First-principles data

| crystal | space group | system | functional | remark | result | measured |
|---|---|---|---|---|---|---|
| GaInCu2O4 | Pmma | neutral V_O (next to 1 Cu, 2 Ga and 1 In), relative to the pure elements, supercell of 32 atoms | DFT (PBEsol) | - | defect formation energy 3.7 eV | - |
| rock-salt HfC | Fm-3m | Zr_Hf, sublattice concentration 1/16 | MACE-MPA-0 (machine-learned potential) | - | substitution energy 0.4 eV | - |
| CrF3 | R-3c | Zn_Cr, dopant: Zn, 25% | DFT (PBEsol) | - | net spin moment of the cell 8 μB; largest spin moment on one atom 2.632 μB | - |
| cubic InP | F-43m | - | CHGNet 0.3.0 (machine-learned potential) | - | shear modulus (Hill average) 15.87 GPa; Young's modulus (Hill average) 42.53 GPa; elastic constant C11 62.52 GPa; elastic constant C12 35.32 GPa; elastic constant C44 17.58 GPa; Poisson's ratio (Hill average) 0.340 | shear modulus 34.3 GPa (isotropic average of measured elastic constants), Young's modulus 93.8 GPa (zincblende, isotropic polycrystal average), C11 102 GPa (zincblende), C12 57.6 GPa (cubic ZnS structure), C44 46 GPa (cubic ZnS structure), Poisson's ratio 0.292 (isotropic average of measured elastic constants) |
| HfSSe | C2/m | 2D sheet, 2L | r²SCAN+D3(BJ) | - | hole mass (harmonic mean over directions) 0.208 m_e | - |
| SnSi3CGe3 | Amm2 | - | HSE06 hybrid DFT | - | calculated band gap 0.2 eV | - |
| In3Ag7 | P3m1 | Sn_In (site 3 of 3), dopant: Sn, 11.1% | PBE+D3(BJ) | - | lattice constant a 3.008 Å; lattice constant c 24.56 Å; mean distance from the doped site to its 9 nearest neighbours 3.005 Å; change in volume per atom 0.527 % | - |
| ZnMg3Si4O12 | C2 | - | rigid-ion Morse (force field) | - | bulk modulus 97 GPa | - |
| MgSiN2 | R3m | - | PET-OMat-S (machine-learned potential) | - | volume 11 Å³ per atom | - |
| Au4NI(1 0 0) slab | I-4m2 | 10.8 Å thick | DFT (PBEsol) | - | density of states within about 0.2 eV of the Fermi level 0.141 states/eV per atom | - |
| Hf2NbTi2C5 | Imm2 | (010) surface, 6.7 Å film | DFT (PBEsol) | - | mean distance to the nearest neighbour 2.167 Å; distance between the film's outermost nuclei 4.598 Å; shortest distance between two atoms 2.073 Å | - |
| Li3AlGa2S6 | C2 | - | PET-OMat-S+D3(BJ) (machine-learned potential) | - | volume 19 Å³ per atom | - |
| PdCoFe2(1 1 0) slab | P4/mmm | 5.8 Å thick | DFT-LDA | - | work function 4.8 eV | - |
| Sn3Ge3P2N6 | P-6 | - | DFT (PBEsol) | - | energy of formation 0.2 eV per atom | - |
| SrBiO2Cl | Cmcm | (100) surface, 5.7 Å film | DFT (PBEsol) | - | electron affinity 3.8 eV | - |
| HgGeN2 | P3m1 | Li substituting for Hg, 25% Li | DFT (PBEsol) | - | density of states within about 0.4 eV of the Fermi level 0.238 states/eV per atom | - |
| BiSbSe2Te | P2/m | - | PBE+D3(BJ) | - | lattice constant a 7.235 Å; lattice constant b 4.165 Å; lattice constant c 9.916 Å; density 7.062 g/cm³; mean distance to the nearest neighbour 2.893 Å; β of the conventional cell 104.1 ° | - |
| TlMo3Te3(0001) slab | P63/m | 9.2 Å thick | DFT (PBEsol) | - | electron affinity 4.3 eV | - |
| Ga2SbBi | R3m | - | DFT (PBE) | doubtful | density of states within about 0.4 eV of the Fermi level 0.091 states/eV per atom | - |
| Mg3Zn2O5 | Immm | (010) surface, 8.5 Å film | HSE06@PBE | - | ionization potential 6.5 eV | - |
| Al6As2PSb3 | Cm | (010) surface, 12.5 Å film | DFT (PBEsol) | - | electron affinity 4.4 eV | - |
| Zn5HgSeTe5 | P3m1 | Li_Zn (site 2 of 5), sublattice concentration 1/15 | RPBE | doubtful: it includes the strain energy of another functional's geometry | substitution energy -0.7 eV | - |
| Sb4S5Se | Cm | 2D sheet, 2L | revPBE+D3(BJ) | doubtful | ionization potential 5.0 eV | - |
| CrOCl | - | 2D sheet | r2SCAN meta-GGA | - | electron affinity 4.8 eV | - |
| Mg2SnO4 | Pbam | (010) surface, 14.7 Å film | SevenNet-l3i5 (machine-learned potential) | - | surface energy 0.9 J/m² | - |
| VZrS2Se2 | Pm | - | DFT-LDA | - | calculated band gap 0.0 eV | - |
| Bi2NiPdY2 | R3m | - | r2SCAN meta-GGA | - | calculated gap between filled and empty levels 0.190 eV | - |
| rock-salt ScSb(0 0 1) slab | - | 5.9 Å thick | DFT (PBE) | - | surface energy 0.5 J/m² | - |
| tetragonal SiS2(1 1 0) slab | I-42d | 7.6 Å thick | PBE+D3 | doubtful: it includes the strain energy of another functional's geometry | surface energy 0.7 J/m² | - |
| SiO2(0 1 0) slab | Pna21 | 14.3 Å thick | HSE03 | - | electron affinity 4.0 eV | SiO2 (phase not stated): electron affinity 0.9 eV |
| PtCrTe2(11-20) slab | P-3m1 | 6.2 Å thick | WC | - | density of states within about 0.2 eV of the Fermi level 0.645 states/eV per atom; largest spin moment on one atom 3.659 μB | - |
| Al2Ti5C3 MAX phase | - | Mg_Ti (site 1 of 3), sublattice concentration 1/20 | PET-OMat-S (machine-learned potential) | - | substitution energy 3.6 eV | - |